DFT results

DFT-r2SCAN predicts that Th₂PuP₃ (Immm) has a V/N of 24.9 Å³/atom. DFT-r2SCAN predicts that NaCe4N5 (C2/m) has a V/N of 16.1 Å³/atom. DFT-r2SCAN gives YAuZn₃ (P2₁/m) a V/N of 17.9 Å³/atom. r2SCAN+U predicts that CaNiAs₂O₇ (P2₁/c) has a V/N of 13.0 Å³/atom. DFT-r2SCAN gives Sc₅Mg₄Co₂ (Pbam) a V/N of 20.5 Å³/atom. r2SCAN+rVV10 predicts that Ba₂BiZnS₅ (Cmc2₁) has a V/N of 26.0 Å³/atom. DFT-r2SCAN predicts that Mg₂IrP (Amm2) has a V/N of 17.3 Å³/atom. DFT-r2SCAN gives Ca₄Ir (I4₁/amd) a V/N of 33.6 Å³/atom. DFT-r2SCAN gives Sr₂ZnReO₆ (I4/m) a V/N of 12.4 Å³/atom. In the lab, it shows a volume of 12.46 Å³/atom (diffraction). DFT-r2SCAN predicts that Cs2Sn(IO3)6 (R-3) has a V/N of 17.5 Å³/atom. r2SCAN+U predicts that Fr2TiF5 (Pmmm) has a V/N of 23.7 Å³/atom. DFT-r2SCAN predicts that WAl (Fd-3m) has a V/N of 15.0 Å³/atom. DFT-r2SCAN predicts that Ba₅NiAg (C2/c) has a V/N of 50.4 Å³/atom. DFT-r2SCAN gives Pd₄BiP (P2₁/m) a V/N of 17.2 Å³/atom. DFT-r2SCAN gives ZrNbRh₆ (P6₃/mmc) a V/N of 14.8 Å³/atom. DFT-r2SCAN predicts that IrSb₂O₆ (P4₂/mnm) has a V/N of 12.1 Å³/atom. r2SCAN+rVV10 predicts that Zr₃Te₄ (C2/m) has a V/N of 27.2 Å³/atom. DFT-r2SCAN predicts that Ca8CuIn2 (C2/m) has a V/N of 32.3 Å³/atom. DFT-r2SCAN predicts that Sc₃Mn₂PtGe₃ (Amm2) has a V/N of 17.2 Å³/atom. DFT-r2SCAN gives CaGdNi₂Zn (Imm2) a V/N of 18.6 Å³/atom. r2SCAN+rVV10 gives Gd₂H₂ICl₃ (P3m1) a V/N of 21.7 Å³/atom. DFT-r2SCAN gives Ta3MnRu4 (Pmmm) a V/N of 15.3 Å³/atom. DFT-r2SCAN predicts that Sc₂AgAu (P4/mmm) has a V/N of 19.6 Å³/atom. DFT-r2SCAN gives Ni₆RhPt (P4/mmm) a V/N of 11.7 Å³/atom.